Calculated properties

Mg2ZnTe3 (Cmc21), temperature: 300; r2SCAN; c-axis κ_lat at room temperature from first-principles Boltzmann transport (r²SCAN) 10.61 W m⁻¹ K⁻¹
CuTaO3 (copper tantalum oxide) (R-3c, no. 167), temperature: 300; r2SCAN; c-axis κ_lat at room temperature from first-principles Boltzmann transport (r²SCAN) 4.86 W m⁻¹ K⁻¹
Cd2ZnSe3 (cadmium zinc selenide) (Cc, no. 9), temperature: 300, grain: 20; r2SCAN; c-axis κ_lat at room temperature from first-principles Boltzmann transport (r²SCAN) 4.58 W m⁻¹ K⁻¹ [expt.: Cd2ZnSe3 (alloy, P63mc): thermal conductivity = 2.449 W/(m K) (295 K, photopyroelectric diffusivity and effusivity)]
InAl2P3 (indium aluminum phosphide) (Cmc21, no. 36), temperature: 300; r2SCAN; c-axis κ_lat at room temperature from first-principles Boltzmann transport (r²SCAN) 28.72 W m⁻¹ K⁻¹